DFT results

[r²SCAN] In2GaYN4 (Pm), at 6 GPa: V/N = 14.5 Å³ per atom
[GGA-PBEsol] ordered Hf₀.₅Zr₀.₅O₂ (Pc, #7), (010) plane strained biaxially by +0.5%: V/N = 11.6 Å³ per atom
[GGA-PBEsol] LaYLu2O6 (Pm), +2% uniaxial strain along [100]: V/N = 13.8 Å³ per atom
[r²SCAN] ordered Ba₀.₅Ca₀.₅TiO₃ (P4/mmm, #123), -1% axial strain in the [110] direction: V/N = 12.1 Å³ per atom
[PET-OMat-S (machine-learned potential)] Co6Pd (P-3m1), +0.75% biaxial strain in the (0001) plane: V/N = 11.7 Å³ per atom
[PET-OMat-S (machine-learned potential)] Fe₂PtNi (Cmmm, #65), -3% axial strain in the [001] direction: V/N = 12.5 Å³ per atom
[r²SCAN] tetragonal SiS₂, -3% axial strain in the [100] direction: V/N = 21.9 Å³ per atom [experimental value: unstrained SiS2 (I-42d): volume 21.34 Å³/atom (diffraction)]
[r²SCAN] ordered Hf₀.₅Ti₀.₅O₂ (R3̄m, #166): V/N = 9.9 Å³ per atom
[GGA-PBEsol] rock-salt SnTe (Fm-3m), -1.5% biaxial strain in the (001) plane: V/N = 30.1 Å³ per atom [experimental value: unstrained SnTe (Fm-3m): volume 31.55 Å³/atom (diffraction)]
[MACE-MPA-0 (machine-learned potential)] awaruite (Ni₃Fe), (001) plane strained biaxially by +1%: V/N = 11.3 Å³ per atom [experimental value: unstrained Ni3Fe (Pm-3m): volume 11.14 Å³/atom (diffraction)]
[r2SCAN+D3(BJ)] ZrCl₃ (P6₃/mcm, #193), (0001) plane strained biaxially by -0.8%: V/N = 25.8 Å³ per atom [experimental value: unstrained ZrCl3 (C2/m): volume 40.84 Å³/atom (diffraction)]
[GGA-PBEsol] Ti₂MoNi (Fm3̄m, #225): V/N = 14.0 Å³ per atom
[GGA-PBEsol] Sc₃GaAl₂N₆ (Cm, #8): V/N = 12.2 Å³ per atom
[vdW-DF-cx] ZrNi₄Zn (F4̄3m, #216), (110) plane strained biaxially by -0.8%: V/N = 12.4 Å³ per atom
[GGA-PBEsol] Ga4Al4P7As (P3m1), +1% uniaxial strain along [0001]: V/N = 20.7 Å³ per atom
[DFT-LDA] ZrMoN₂ (P3̄m1, #164): V/N = 10.7 Å³ per atom
[PET-MAD-S 1.6 (machine-learned potential)] AlPO4 (I-4), -2% biaxial strain in the (001) plane: V/N = 15.0 Å³ per atom [experimental value: unstrained AlPO4 (I-4): volume 12.94 Å³/atom (diffraction)]
[PET-OMat-S (machine-learned potential)] TiTaSi4 (Amm2): V/N = 14.7 Å³ per atom
[PBE+U] Cd4Cr2O7 (P63/mmc): V/N = 14.4 Å³ per atom
[MACE-MPA-0 (machine-learned potential)] ordered Rb₀.₅K₀.₅Au (Fm3̄m, #225), external pressure of 1 GPa: V/N = 32.2 Å³ per atom
[GGA-PBE] ordered Sn₀.₂₅Si₀.₇₅C (P4̄3m, #215), (111) plane strained biaxially by +1%: V/N = 12.0 Å³ per atom
[Buckingham (force field)] TiO₂ (P6₂22, #180): V/N = 21.4 Å³ per atom [experimental value: TiO2 (P42/mnm): volume 10.38 Å³/atom (diffraction)]
[PET-MAD-S 1.6 (machine-learned potential)] InBAl₄N₆ (P3m1, #156): V/N = 10.5 Å³ per atom
[PET-OMAD-S (machine-learned potential)] AuAg₂Bi₂ (Cmce, #64), (100) plane strained biaxially by +1.2%: V/N = 22.6 Å³ per atom
[PET-MAD-S 1.6+D3(BJ) (machine-learned potential)] CaF₂ (Fm3̄m, #225): V/N = 13.4 Å³ per atom [experimental value: volume 13.50 Å³/atom (100 K, diffraction)]
[DFT-LDA] AgCuI₂ (P3m1, #156): V/N = 29.1 Å³ per atom
[r²SCAN] β-Ge₃N₄ (P6₃/m, #176), (0001) plane strained biaxially by -3.6%: V/N = 11.7 Å³ per atom
[PET-OMat-S (machine-learned potential)] BaTiIr₆Si₄ (P6/mmm, #191): V/N = 16.8 Å³ per atom
[GGA-PBEsol] Ga₂AlAs₂Sb (P3m1, #156): V/N = 25.1 Å³ per atom
[MACE-MPA-0 (machine-learned potential)] TaIrO4 (P21/c), at 20 GPa: V/N = 9.9 Å³ per atom
[GGA-PBE] ferroelectric orthorhombic ZrO₂, (100) plane strained biaxially by +3%: V/N = 12.1 Å³ per atom [experimental value: unstrained ZrO2 (Pca21): volume 11.28 Å³/atom (diffraction)]
[PET-OMAD-S (machine-learned potential)] Ge3C (P3m1), +1.2% biaxial strain in the (10-10) plane: V/N = 17.1 Å³ per atom